Calculated properties

Task: estimate the r2SCAN+U shifted to the HSE06 gap result for Bi₂MnPdO₆ [No. 146].
Answer: theoretical E_onset − E_g 0.09 eV, direct absorption onset at α = 10 μm⁻¹ 1.50 eV, α at 589 nm (direct transitions only) 52 per μm and theoretical maximum power conversion efficiency of a 0.5 μm thick solar cell from direct absorption 30.4 %

Q: What does r2SCAN give for Fe₆AlSi [No. 123]?
A: The Fe 3d projected DOS at the Fermi level (states/eV per Fe atom) is 0.42, the Al 3p projected DOS at the Fermi level (states/eV per Al atom) is 0.29 and the Si 3p projected DOS at the Fermi level (states/eV per Si atom) is 0.38.

Task: estimate the r2SCAN+rVV10 result for InTe₂Se [No. 11].
Answer: elastic constant C44 5.6 GPa, elastic constant C55 5.3 GPa, elastic constant C66 26.5 GPa, elastic constant C15 1.9 GPa, elastic constant C25 1.7 GPa and elastic constant C35 3.3 GPa

Q: What does r2SCAN give for Tl₂Ni₃Se₄ [No. 69]?
A: The E_f is -0.38 eV/atom.

Task: estimate the r2SCAN result for Mg₂TiIr₃ [No. 65].
Answer: real relative permittivity (n² − k²) at 633 nm 0.84 and Im(ε) at 633 nm 20

Task: estimate the r2SCAN+rVV10 result for Rb₂Hg₂CdSe₄ [No. 12].
Answer: V/N 29.2 A^3/atom

Q: What does r2SCAN give for LiAg₂Cl₄ [No. 74]?
A: The energy above the ground-state hull is 31 meV per atom, the crystal binding energy relative to isolated atoms is 2.78 eV/atom and the D_calc is 3.85 g/cc.

Task: estimate the r2SCAN result for Y12Ni6Pb [Im-3].
Answer: net spin moment with SOC 1.82 μB per formula unit

Q: What does r2SCAN give for SrNi₂Cu₃ [No. 63]?
A: The principal component of the electric field gradient at the strontium site is -6.35 ×10²¹ V/m², the (V_xx − V_yy)/V_zz at the Sr site is 0.21, the size of the Sr NMR quadrupolar coupling C_Q is 46.8 MHz, the highest-frequency Sr NQR line is 7.77 MHz, the principal component of the electric field gradient at the nickel site is -0.50 ×10²¹ V/m² and the (V_xx − V_yy)/V_zz at the Ni site is 0.53.

Task: estimate the r2SCAN result for Mg₃Pd [No. 194].
Answer: free-carrier plasma energy without interband screening 6.83 eV, lowest plasmon excitation energy 12.32 eV, plasmonic figure of merit −ε′/ε″ at 633 nm 1.0, solar-weighted absorptance of an optically thick sample 23 %, visible transmittance T_vis at a film thickness of 10 nm 38 % and width of the hyperbolic frequency range 0.00 eV

Task: estimate the r2SCAN result for BeAl₂B₂₈ [No. 1].
Answer: average Bader charge of Be 1.69 e, average Bader charge of Al 2.42 e and average Bader charge of B -0.23 e

Q: What does r2SCAN give for Ag₂Cu₂TiS₄ [No. 121]?
A: The r2SCAN gap without SOC is 1.73 eV.

Q: What does r2SCAN+rVV10 give for NaTi₃Bi₅ [No. 191]?
A: The ⟨ε_2^inter⟩ (800–2500 nm) is 23.

Q: What does HSE06 give for CaAu2(SO4)4 [C2/m]?
A: The theoretical electronic band gap is 3.62 eV.

Q: What does r2SCAN give for BaPt3Si [P4mm]?
A: The E_f is -0.90 eV/atom.

Q: What does r2SCAN give for Li₃Cu₂Ge₂ [No. 166]?
A: The perceptual lightness L* is 74, the redness (a*) is 15, the CIE b* is 11 and the C* (CIELAB color) is 19.

Q: What does r2SCAN+rVV10 give for Na2Po [Fm-3m]?
A: The conduction-band effective mass is 0.18 m0.

Q: What does r2SCAN give for Ca₅Cu₂N₄ [No. 130]?
A: The closest Cu–N contact distance is 1.85 Å and the closest Ca–N contact distance is 2.37 Å.

Task: estimate the r2SCAN result for La₂MgTiO₆ [No. 12].
Answer: size of the Mg NMR quadrupolar coupling C_Q 1.80 MHz, highest-frequency Mg NQR line 0.514 MHz, principal component of the electric field gradient at the titanium site -0.88 ×10²¹ V/m², (V_xx − V_yy)/V_zz at the Ti site 0.10, size of the Ti NMR quadrupolar coupling C_Q 5.28 MHz and highest-frequency Ti NQR line 1.13 MHz

Q: What does r2SCAN give for CsTl(SO₄)₂ [No. 147]?
A: The E(VB) − E(VB−1) is 0.00 eV.

Task: estimate the r2SCAN result for Eu₂IrGa₃ [No. 194].
Answer: size of the Ga NMR quadrupolar coupling C_Q 35.0 MHz and highest-frequency Ga NQR line 17.5 MHz

Task: estimate the r2SCAN result for Ta5Nb6W [Immm].
Answer: principal component of the electric field gradient at the tungsten site -3.19 ×10²¹ V/m² and (V_xx − V_yy)/V_zz at the W site 0.72

Q: What does HSE06 give for RbFeCl3 [C2/c]?
A: The maximum absolute site-projected moment within Fe spheres is 3.60 μ_B.
In experiments on RbFeCl3 (P63/mmc), the ordered moment is 2 μB (for Fe, 1.6 K, neutron powder diffraction).

Task: estimate the r2SCAN result for Ca₃Mg₂Ag₆ [No. 229].
Answer: small-sphere absorption in water over the 400–700 nm range 38 μm²/μm³ and small-sphere absorption in water over the 700–1350 nm range 2.7 μm²/μm³

Task: estimate the r2SCAN+U result for Rb₄BaMn₃F₁₂ [No. 229].
Answer: average Bader volume of Rb 26.1 Å³, average Bader volume of Ba 22.1 Å³, average Bader volume of Mn 10.2 Å³ and average Bader volume of F 16.2 Å³

Task: estimate the r2SCAN result for NiIr₂Se₄ [No. 227].
Answer: plasma energy ħω_p 2.37 eV, rms band velocity at the Fermi level 2.73 ×10⁵ m/s and electrical resistivity times electron MFP 26.3 ×10⁻¹⁶ Ω m²

Task: estimate the r2SCAN+rVV10 result for Cs₃BP₂ [No. 15].
Answer: density-of-states mass of conduction electrons 1.2 m0, 300 K effective density of conduction-band states N_C 3.4e+19 cm⁻³, energy offset of the second conduction band from the first 0.25 eV, hole effective mass 3.8 m0, hole density-of-states effective mass 8.3 m0 and N_V (300 K) 6e+20 cm⁻³

Q: What does r2SCAN+U+rVV10 give for KNiPdBr₆ [No. 5]?
A: The V/N is 29.9 A^3/atom.

Q: What does r2SCAN+U give for La₂CuFeO₆ [No. 12]?
A: The electron effective mass along [010] is 0.91 m0, the electron effective mass along the c axis is 1.1 m0 and the electron effective mass m* parallel to the reciprocal axis a* is 2.4 m0.

Q: What does r2SCAN give for Y₆Rh₂Ag [No. 71]?
A: The magnetic moment per atom is 0.08 Bohr magnetons per atom.

Task: estimate the r2SCAN result for PdAu₄In₂ [No. 65].
Answer: size of the In NMR quadrupolar coupling C_Q 97.5 MHz and highest-frequency In NQR line 15.8 MHz

Q: What does r2SCAN give for MgPtGe [No. 62]?
A: The average Bader volume of Mg is 6.0 Å³, the average Bader volume of Pt is 27.8 Å³ and the average Bader volume of Ge is 17.3 Å³.